Simulation summary

Formula; Symmetry; Method; Shear modulus [GPa]; Young's modulus [GPa]; Poisson ratio; Density [g/cm³]; Hydrostatic bulk modulus [GPa]; Universal anisotropy index; lab value
Sc5PdCu4; P4/mmm, no. 123; r2SCAN; 43.6; 114; 0.31; 5.67; 101; 0.13; -
BaFe2Se3; Pmc2_1, no. 26; r2SCAN+rVV10; 20.1; 51.8; 0.29; 5.44; 38.9; 0.31; BaFe2Se3 (Pnma): bulk modulus 33 GPa (powder, synchrotron X-ray diffraction in a diamond anvil cell with helium)
Zr4WC5; R-3m, no. 166; r2SCAN; 185; 448; 0.21; 8.14; 258; 0.04; -
Y3RhSi3; C2/m, no. 12; r2SCAN; 70.3; 172; 0.22; 5.32; 104; 0.13; -
C6H12Li2O12S2; P-1, no. 2; r2SCAN+rVV10; 14.5; 37.4; 0.29; 1.96; 26.6; 3.6; -
Ti4Mo3Ni; Pmmm, no. 47; r2SCAN; 42.0; 117; 0.39; 7.39; 177; 0.63; -
ZrWCr; Imma; r2SCAN; 65.7; 173; 0.32; 10.6; 151; 0.24; -
ScMg5Pt6; Cmmm, no. 65; r2SCAN; 65.8; 171; 0.30; 11.7; 139; 0.54; -
MgZn4Ge; F-43m; r2SCAN; 11.5; 32.7; 0.43; 6.09; 75.1; 0.33; -
Na2Mg2FeH8; Pbam, no. 55; r2SCAN; 34.4; 82.3; 0.20; 2.08; 43.8; 0.41; -
CaCuF6; P-1, no. 2; r2SCAN; 16.4; 43.5; 0.33; 3.59; 35.5; 12; -
YMn2O5; Pbam, no. 55; r2SCAN+U; 90.3; 231; 0.28; 5.28; 169; 0.36; -